First-principles data

ordered Hf0.5Zr0.5N (#12)
functional: DFT (r2SCAN)
average volume per atom: 11.8 Å³ per atom

rock salt MgTe, started as rocksalt
functional: PBE+D3
average volume per atom: 25.9 Å³ per atom
experiment: MgTe (P63mc): volume = 33.00 Å³/atom (diffraction)